Crystal  Space group  System  Functional  Remark  Result  lab value
L12 NbRu₃  Pm3̄m, No. 221  substitutional Si on the Ru site, 1/24 substitution  r²SCAN  -  lattice parameter a 3.868 angstrom; average distance from the dopant site to its 12 nearest neighbors 2.742 angstrom; ΔV/V (per-atom volumes) -0.272 %  -
BiTeO4  C2  Ge substituting for Bi (site 3 of 3), 1 in 4  r²SCAN  -  total spin moment m_s of the cell 0.999 Bohr magnetons; largest local magnetic moment (spin contribution) 0.205 Bohr magnetons  -
Ca1 Mg8 Y3  P3m1, No. 156  substitutional Ti on the Y site (next to 3 Ca, 12 Mg and 1 Y), 1/9 substitution  r²SCAN  -  mean density of states in a window of roughly ±0.4 eV centred on E_F 0.864 states/eV per atom; spin polarization near the Fermi level 1.19 %  -
aluminum  P4₁32, No. 213  (001) surface plane, 8.7-Å-thick slab  r²SCAN  -  electron work function 4.16 eV  Al (fcc, Fm-3m): work function 4.41 eV ((001) face)
potassium indium tungstate  P3̄m1, No. 164  neutral H interstitial defect, 36-atom supercell  DD-r2SCANH  -  theoretical energy gap between occupied and unoccupied states 4.578 eV; total spin moment m_s of the cell 1 Bohr magnetons  -
HgZnC4N4Se4  P1  neutral Se interstitial, 28-atom cell, from the pure elements  PET-OMat-S (machine-learned potential)  -  defect formation enthalpy ΔH_f 0.91 eV  -
platinum disulfide  Fd3̄m, No. 227  neutral S vacancy, 24-atom supercell, S-rich conditions  HSE  -  defect formation enthalpy ΔH_f 2.08 eV  -
Bi2 Mn1 O6 Zn1  R3, No. 146  substitutional Cd on the Zn site, 1/4 substitution  GGA-PBEsol  -  energy of substitution 1.11 eV  -
triclinic CaSi₂O₅  -  substitutional Sb on the Si site (site 5 of 5), 1/8 substitution  MACE-MPA-0 (machine-learned potential)  -  energy of substitution 6.34 eV  -
Ga1 Pd6 Zr1  P4/mmm, No. 123  substitutional In on the Pd site (next to 2 Ga, 8 Pd and 2 Zr), 1/24 substitution  GGA-PBEsol  doubtful  energy of substitution -0.04 eV  -
Au4 Ca1 Pd2  I4/mmm, No. 139  -  r2SCAN-L  -  mean density of states in a window of roughly ±0.4 eV centred on E_F 0.368 states/eV per atom  -
Cu1 F1 S1 Sr1  P4/nmm, No. 129  (100) surface plane, 9.7-Å-thick slab  HISS  -  theoretical direct band gap 3.059 eV  bulk Cu1 F1 S1 Sr1 (P4/nmm): band gap 3.1 eV
As2 Ba1 Ca1  P6̄m2, No. 187  (112̄0) surface plane, 14.2-Å-thick slab  HSE  -  E_vac − E_VBM 2.91 eV  -
Ge1 O8 Sr1 V2  P3̄, No. 147  neutral O vacancy (1-fold site), 36-atom supercell  vdW-DF-cx  -  total spin moment m_s of the cell 2 Bohr magnetons; largest local magnetic moment (spin contribution) 1.242 Bohr magnetons  -
F1 Ga1 S1  Pnnm, No. 58  ultrathin sheet, 2 ML  r2SCAN+D3(BJ)  doubtful  orientationally averaged effective hole mass (harmonic average) 3.038 m_0  -
As2 B3 Ga2 N3  Cm, No. 8  substitutional Ge on the As site (3-fold site), Ge doping level: 25%  r²SCAN  -  mean density of states in a window of roughly ±0.4 eV centred on E_F 0.038 states/eV per atom  -